{"compound": "Cu3Mg3S5Se", "space_group": "P3m1", "method": "revPBE", "remark": "doubtful: it includes the strain energy of another functional's geometry", "E_form [eV/atom]": -0.64}
{"compound": "AlGaO3", "space_group": "R-3", "method": "DFT (LDA)", "E_form [eV/atom]": -2.94}
{"compound": "AgZnN", "space_group": "P63/mmc", "method": "PET-OMat-S (machine-learned potential)", "E_form [eV/atom]": 0.50}
{"compound": "Ba2O6PbTi", "space_group": "Fm-3m", "method": "DFT-PBEsol", "E_form [eV/atom]": -2.53}
{"compound": "Ge2N4Sn", "space_group": "P2_1/m", "method": "DFT-r2SCAN", "remark": "doubtful: it includes the strain energy of another functional's geometry", "E_form [eV/atom]": -0.03}
{"compound": "cubic perovskite sodium metatantalate", "method": "DFT (LDA)", "E_form [eV/atom]": -2.92, "measured": "NaTaO3 (orthorhombic perovskite, Pnma): formation enthalpy -1378 kJ/mol (powder, 298 K, oxide melt solution calorimetry with thermochemical cycle)"}
{"compound": "MgO2Zn", "space_group": "I-42d", "method": "DFT (LDA)", "E_form [eV/atom]": -2.33}
{"compound": "CdS5SeZn5", "space_group": "P3m1", "method": "DFT-PBE", "E_form [eV/atom]": -0.76}
{"compound": "C40 TaSi2", "space_group": "P6422", "method": "DFT-r2SCAN", "remark": "doubtful: it includes the strain energy of another functional's geometry", "E_form [eV/atom]": -0.45, "measured": "formation enthalpy -27.9 kcal/mol, or -0.403 eV/atom (298 K)"}
{"compound": "Al3Ni2Ti", "space_group": "P-3m1", "method": "DFT-r2SCAN", "remark": "doubtful: it includes the strain energy of another functional's geometry", "E_form [eV/atom]": -0.30}
{"compound": "AuNi3Sn2", "space_group": "P-3m1", "method": "DFT-PBE", "E_form [eV/atom]": -0.13}
{"compound": "HfNb2", "space_group": "Fd-3m", "method": "SevenNet-l3i5 (machine-learned potential)", "E_form [eV/atom]": 0.08}
{"compound": "Ho4Mn7Sn6", "space_group": "Im-3m", "method": "DFT-PBE", "E_form [eV/atom]": -0.19}
{"compound": "Pb2HfTiO6", "space_group": "Amm2", "method": "DFT-PBE", "remark": "doubtful: it includes the strain energy of another functional's geometry", "E_form [eV/atom]": -2.38}
{"compound": "Ge3Se4Sn", "space_group": "Pm", "method": "SevenNet-l3i5 (machine-learned potential)", "E_form [eV/atom]": -0.28}
{"compound": "MAX-phase CCr2Ge", "method": "DFT-PBE", "E_form [eV/atom]": -0.11}
{"compound": "MoTe4W", "space_group": "Cm", "method": "rev-vdW-DF2", "E_form [eV/atom]": -0.12}
{"compound": "zinc metasilicate", "space_group": "Pnma", "method": "SevenNet-0 (machine-learned potential)", "E_form [eV/atom]": -2.02, "measured": "ZnSiO3 (phase not stated): formation enthalpy -306.95 kcal/mol, or -2.6621 eV/atom (298 K)"}
{"compound": "CoMnSn", "space_group": "P6_3/mmc", "method": "DFT-PBEsol", "E_form [eV/atom]": 0.01}
{"compound": "WO3", "space_group": "Pm-3m", "method": "r²SCAN+rVV10", "remark": "doubtful: it includes the strain energy of another functional's geometry", "E_form [eV/atom]": -2.29, "measured": "formation enthalpy -843 kJ/mol, or -2.18 eV/atom (ReO3 type)"}
{"compound": "S3SeSnZr", "space_group": "P3m1", "method": "rev-vdW-DF2", "E_form [eV/atom]": -1.03}
{"compound": "HfTiSi2", "space_group": "Cmmm", "method": "PET-OMAD-S (machine-learned potential)", "E_form [eV/atom]": -0.55}
{"compound": "TlGeI3", "space_group": "P21/m", "method": "DFT-PBEsol", "E_form [eV/atom]": -0.72}
{"compound": "Ga2O6Zn3", "space_group": "R3m", "method": "DFT (LDA)", "remark": "doubtful: it includes the strain energy of another functional's geometry", "E_form [eV/atom]": -1.81}
{"compound": "MgSeTeZn", "space_group": "R3m", "method": "vdW-DF-cx", "E_form [eV/atom]": -0.78}
{"compound": "Al2SnZr", "space_group": "Pmm2", "method": "DFT-PBE", "E_form [eV/atom]": -0.18}
{"compound": "PbHfO2F2", "space_group": "R3m", "method": "DFT-r2SCAN", "remark": "doubtful: it includes the strain energy of another functional's geometry", "E_form [eV/atom]": -3.11}
{"compound": "Bi3OTe2", "space_group": "P-3m1", "method": "PBE+D3(BJ)", "E_form [eV/atom]": -0.34}
{"compound": "Sr3Ti2ZrO9", "space_group": "P4/mmm", "method": "DFT-r2SCAN", "remark": "doubtful: it includes the strain energy of another functional's geometry", "E_form [eV/atom]": -3.51}
{"compound": "C2In2Sr3Zr3", "space_group": "P-4m2", "method": "DFT (LDA)", "remark": "doubtful: it includes the strain energy of another functional's geometry", "E_form [eV/atom]": -0.07}
{"compound": "byströmite (magnesium antimonate)", "method": "MACE-MPA-0 (machine-learned potential)", "E_form [eV/atom]": -1.93, "measured": "formation enthalpy -1733 kJ/mol, or -1.996 eV per atom (at 298 K, from the Gibbs energy and entropy)"}
{"compound": "C2SiZr", "space_group": "P-6m2", "method": "rev-vdW-DF2", "E_form [eV/atom]": 0.41}